Calculated properties

alpha-quartz SiO2 (P3121), -3% biaxial strain in the (0001) plane, other dimensions held by non-SCC DFTB (tight binding) => E_strained − E_unstrained 5.617 meV/atom, half-trace of the in-plane stress tensor (compression negative) -2.628 GPa
Sc3Y2N5 (R-3m), ε_biax = -4.5% in the (0001) plane by PET-OMat-S (machine-learned potential) => E_strained − E_unstrained 71.84 meV/atom, half-trace of the in-plane stress tensor (compression negative) -21.28 GPa
TaNbAs2 (Pm) by r2SCAN meta-GGA => volume 20 A^3/atom
In4PAs2Sb (I-42m) by r2SCAN meta-GGA => computed min. direct gap 0.225 eV
FeNaF3 (Cmcm), collinear AFM, moments changing sign from one (110) plane to the next by r2SCAN meta-GGA => net magnetic moment μ 0.0 μ_B/atom
VTaC2 (P4/mmm) by PET-OMat-S (machine-learned potential) => lowest optical phonon frequency at Γ (imaginary shown as negative) 200.0 cm-1
ScGaO3 (P63/mmc) by r2SCAN meta-GGA => lattice parameter along the a axis 3.286 Å, unit cell dimension c 11.76 Å, density 4.915 g/cm^3, average nearest-neighbor distance 1.967 Å
Fe2ScLiO4 (P4/mmm), pressure: 2 GPa by SevenNet-l3i5 (machine-learned potential) => volume 11 A^3/atom
half-Heusler ZrNiSn (F-43m) by DFT-LDA => lowest optical phonon frequency at Γ (imaginary shown as negative) 204.2 cm-1
LiInSe2 (Pna21) by DFT-LDA => volume 25 A^3/atom
Ti2SrPbO6 (Fm-3m) by DFT (PBEsol) (remark: doubtful) => reciprocal of the direction-averaged inverse hole effective mass 1.354 m0
trigonal Te (P3_221) by DFT (PBE) (remark: without LO-TO splitting) => highest Γ-point phonon frequency 129 cm-1; vs measured: highest zone-centre phonon = 141.1 cm⁻¹ (hexagonal (trigonal) tellurium, Raman)
ordered InSe0.75S0.25 (P3m1) by r2SCAN+D4 => E_form -0.7 eV per atom
Ga3PAs2 (Cc) by DFT-LDA => volume 22 A^3/atom
ScInO3 (P6_3/mmc) by HSEsol => computed min. direct gap 3.838 eV
Pb3S2Se (P-3m1), under uniaxial strain of -0.75% in the [0001] direction by PBEsol0 => computed min. direct gap 1.244 eV